According to PBE, Pt4Ni2GeSi5 (space group Pm) has an average volume per atom of 14.2 Å^3/atom.
According to PBE, Pt4Si3Ge (space group Pm) has an average volume per atom of 15.8 Å^3/atom.
According to PET-MAD-S 1.6 (machine-learned potential), alpha-Zr (space group P63/mmc) has an average volume per atom of 23.6 Å^3/atom. As measured, Zr (P63/mmc) has a volume of 23.28 Å³/atom (diffraction).
According to r²SCAN, Ga2InAl3P2Sb4 (space group C2) has an average volume per atom of 26.9 Å^3/atom.
At the PET-OMat-S (machine-learned potential) level, Ni5CoFePt (space group Immm) shows an average volume per atom of 11.6 Å^3/atom.
At the PBE+D3(BJ) level, ZrSn3S8 (space group P-3m1) shows an average volume per atom of 22.3 Å^3/atom.
According to PBEsol, CuPt-ordered In2PAs (space group R3m) has an average volume per atom of 26.8 Å^3/atom.
At the PBEsol level, HfSiO4 (space group P-421m) shows an average volume per atom of 10.1 Å^3/atom. In experiments on HfSiO4 (I41/amd), the volume is 10.73 Å³/atom (diffraction).
According to PET-OMat-S (machine-learned potential), SbAs3 (space group R3m) has an average volume per atom of 24.3 Å^3/atom.
At the PBEsol level, Sn2SeS3 (space group P1) shows an average volume per atom of 28.3 Å^3/atom.
According to PBE, Ge2ZrTiO6 (space group I4mm) has an average volume per atom of 14.0 Å^3/atom.
According to LDA, In3PAs2 (space group C2) has an average volume per atom of 26.3 Å^3/atom.